compound & symmetry & case & theory & remark & result & experiment \\
\hline
rhombohedral O3 Sc1 Y1 & R3 & neutral Sc vacancy (VSc) (site 2 of 2), 30-atom supercell & r2SCANh & - & computed largest energy gap near the Fermi level 3.280 eV; computed gap between the highest occupied and lowest unoccupied levels 1.222 eV; net spin magnetization integrated over the cell 3 μB; maximum local spin moment 0.888 μB & O3 Sc1 Y1 (phase not stated): band gap 5.8 eV (film, co-sputtered on Ge) \\
monoclinic Ga1 Mg1 N3 Sn1 & Cc & neutral Ga vacancy (VGa), 36-atom supercell & DFT-r2SCAN & - & computed largest energy gap near the Fermi level 0.581 eV; computed gap between the highest occupied and lowest unoccupied levels 0.581 eV & - \\
tetragonal Cs1 F4 Fe1 & P4/nmm & Rb replacing Cs (RbCs) (site 2 of 2), sublattice concentration 1/4 & DFT-r2SCAN & not the ground state & computed largest energy gap near the Fermi level 1.264 eV; computed gap between the highest occupied and lowest unoccupied levels 1.264 eV & - \\
In2Ga3Al2P7 & R3m & Tl substituting for In (site 1 of 2), 25% Tl & DFT-HSE06 & - & computed largest energy gap near the Fermi level 1.518 eV; computed gap between the highest occupied and lowest unoccupied levels 1.518 eV & - \\
Ga8P3As5 & P2 & neutral As vacancy (site 2 of 3), 32-atom cell & DFT-HSE06 & - & computed largest energy gap near the Fermi level 0.801 eV; computed gap between the highest occupied and lowest unoccupied levels 0.000 eV & - \\
rhombohedral Al1 O6 Sc1 Y2 & R-3 & Ti replacing Sc (TiSc), sublattice concentration 1/4 & PBEsol+U & doubtful & computed largest energy gap near the Fermi level 2.292 eV & - \\
orthorhombic ordered CdS0.5Se0.5 & Pmm2 & neutral Cd vacancy (VCd) (site 6 of 6), 32-atom supercell & DFT-HSE06 & - & computed largest energy gap near the Fermi level 1.632 eV; computed gap between the highest occupied and lowest unoccupied levels 0.000 eV & - \\
tetragonal Cu1 In1 Te2 & I-42d & Zr replacing Cu (ZrCu), sublattice concentration 1/8 & DD-RSH-CAM & doubtful & computed largest energy gap near the Fermi level 0.283 eV; net spin magnetization integrated over the cell 1 μB; maximum local spin moment 0.443 μB & undoped Cu1 In1 Te2 (I-42d): band gap 0.95 eV \\
monoclinic Cd1 Se1 Te1 Zn1 & Cc & In replacing Zn (InZn), sublattice concentration 1/8 & DFT-r2SCAN & - & computed largest energy gap near the Fermi level 1.037 eV; computed gap between the highest occupied and lowest unoccupied levels 0.000 eV & - \\
cubic Au3 Bi4 La3 & I-43d & Ni replacing Au (NiAu), sublattice concentration 1/12 & DFT-HSE06 & - & computed largest energy gap near the Fermi level 0.611 eV; computed gap between the highest occupied and lowest unoccupied levels 0.000 eV & - \\
monoclinic ordered GaAs0.875Sb0.125 & Pm & - & DD-r2SCANH & - & computed largest energy gap near the Fermi level 0.949 eV; computed gap between the highest occupied and lowest unoccupied levels 0.949 eV & - \\
beta-B2O3 & Cmc2_1 & H replacing O (HO) (3-fold site), sublattice concentration 1/18 & DD-r2SCANH & doubtful & computed largest energy gap near the Fermi level 4.433 eV & undoped B2O3 (phase not stated): band gap 9.0 eV \\
In5GaP5As & Cm & - & r2SCAN+rVV10+SOC & - & computed largest energy gap near the Fermi level 0.858 eV; computed gap between the highest occupied and lowest unoccupied levels 0.858 eV & - \\
rhombohedral Bi1 O3 Sr1 & R3 & neutral Sr vacancy (VSr) (site 1 of 2), 30-atom supercell & optB88-vdW & - & computed largest energy gap near the Fermi level 1.369 eV; computed gap between the highest occupied and lowest unoccupied levels 0.000 eV & - \\
tetragonal Br1 K5 O2 Pd1 & P4/mmm & neutral native K interstitial (K_i), 36-atom supercell & DFT (LDA) & - & computed largest energy gap near the Fermi level 0.271 eV; computed gap between the highest occupied and lowest unoccupied levels 0.000 eV & - \\
rhombohedral ordered GaP0.875As0.125 & R3 & N replacing P (NP) (site 3 of 3), sublattice concentration 1/14 & HSE12s & - & computed largest energy gap near the Fermi level 0.670 eV; computed gap between the highest occupied and lowest unoccupied levels 0.670 eV & - \\